CoNb3S6 (P6322): theory against experiment

### Band gap
| source | value | notes |
|---|---|---|
| measured | 0 eV | metallic, no gap |
| WC | 0.00 eV | calculated |
| GFN1-xTB (tight binding) | 0.00 eV | calculated |
| DFT (LDA) | 0.00 eV | calculated |
| RPBE | 0.00 eV | calculated |
| TPSS | 0.00 eV | calculated |
| DFT (PBEsol) | 0.00 eV | calculated |
| DFT (PBE) | 0.00 eV | calculated |
| hybrid DFT (HSE06) | 0.00 eV | calculated |
| r²SCAN+rVV10 | 0.00 eV | calculated |
| DFT (r2SCAN) | 0.00 eV | calculated |
| LAK | 0.00 eV | calculated |

### Density
| source | value | notes |
|---|---|---|
| measured | 5.14 g/cm³ | X-ray |
| DFT (r2SCAN) | 5.04 g/cm³ | calculated |
| DFT (PBEsol) | 5.51 g/cm³ | calculated |
| r²SCAN+rVV10 | 5.12 g/cm³ | calculated |

### Lattice constant c
| source | value | notes |
|---|---|---|
| measured | 11.886 Å | powder neutron diffraction |
| measured | 11.902 Å | single crystal, 293 K, single-crystal X-ray diffraction |
| DFT (PBEsol) | 11.42 Å | calculated |
| DFT (r2SCAN) | 11.66 Å | calculated |